Sc₄Rh₂Pd₃ [P3̄m1]; r2SCAN; average volume per atom 16.9 Å3/atom
Tl₃PbCl₅ [P4₁]; r²SCAN+rVV10; average volume per atom 28.5 Å3/atom [measured: volume 29.56 Å³/atom (diffraction)]
YAgAl₃ [I4mm]; r2SCAN; average volume per atom 19.6 Å3/atom
Sc₂MgFe [P4/mmm]; r2SCAN; average volume per atom 20.1 Å3/atom
Cu6NbO8 [F222]; r²SCAN+U; average volume per atom 12.7 Å3/atom
CeMn₂Si₂ [I4/mmm]; r2SCAN; average volume per atom 17.8 Å3/atom
La3AuC [C2/m]; r2SCAN; average volume per atom 27.4 Å3/atom
TiAg₉ [C2/m]; r2SCAN; average volume per atom 17.2 Å3/atom
MgIr5 [R32]; r2SCAN; average volume per atom 14.3 Å3/atom
Sr3CuAg3 [C2/m]; r2SCAN; average volume per atom 28.5 Å3/atom
Sc₃PtN [Pnma]; r2SCAN; average volume per atom 16.4 Å3/atom
Y₂CoNi₃As₄ [P4̄m2]; r2SCAN; average volume per atom 15.9 Å3/atom